NaNiF3 (Pm-3m) by PBE+U -> atomic volume 12.9 Å³/atom; vs experiment: NaNiF3 (Pnma): volume = 11.42 Å³/atom (diffraction)
Rb2KAgO2 (Ibam) by DFT-r2SCAN -> atomic volume 22.6 Å³/atom
BaSr2Br6 (P-31m) by r2SCAN+rVV10 -> atomic volume 39.3 Å³/atom
MgCr3O4 (P-43n) by DFT-HSE06 -> atomic volume 10.8 Å³/atom
CuMgGaO4 (Imma) by DFT-r2SCAN -> atomic volume 10.0 Å³/atom
V4S3Br2 (P-3m1) by r2SCAN+rVV10 -> atomic volume 18.8 Å³/atom
Ba4S3I2 (C2/m) by r2SCAN+rVV10 -> atomic volume 39.5 Å³/atom
ReNF4 (I4) by r2SCAN+rVV10 -> atomic volume 13.4 Å³/atom